According to PBE0, BaZrO3 (space group I4/mcm) (+1.5% shear strain between [110] and [001]) has a calculated minimum direct energy gap of 5.413 eV. When unstrained BaZrO3 (cubic perovskite, Pm-3m) is measured, the smallest direct gap is 4.89 eV (UV-visible transmittance).

According to DFT-HSE06, Hg₃ZnSTe₃ (space group R3m) (+2.4% biaxial strain in the (11-20) plane, other dimensions held) has a calculated minimum direct energy gap of 0.371 eV, an energy difference ΔE with respect to the unstrained lattice of 10.94 meV/atom and a mean in-plane stress σ_∥ (positive = tensile) of 2.214 GPa.